1. trigonal STe7V2W2 [P3m1]: LDA net moment 0.13 μB per atom
2. tetragonal Br2Cl4CsMnNa [I-4m2]: PBEsol net moment 0.33 μB per atom
3. monoclinic MoSe8Ti2Zr [C2/m]: HSE06 net moment 0.18 μB per atom
4. monoclinic CoCu4In [Pm]: r2SCAN net moment 0.29 μB per atom
5. L12 CoPt3: PBEsol+SOC net moment 0.67 μB per atom [experiment: saturation moment per atom = 0.7 μB]
6. orthorhombic Co6RhRu [Pmm2], +1% biaxial strain in the (001) plane: r2SCAN net moment 1.44 μB per atom
7. cubic CdF6V [Fm-3m], spins ferromagnetic: WC net moment 0.12 μB per atom
8. VNb2WSe8 [Pmm2]: BEEF-vdW (remark: doubtful) net moment 0.16 μB per atom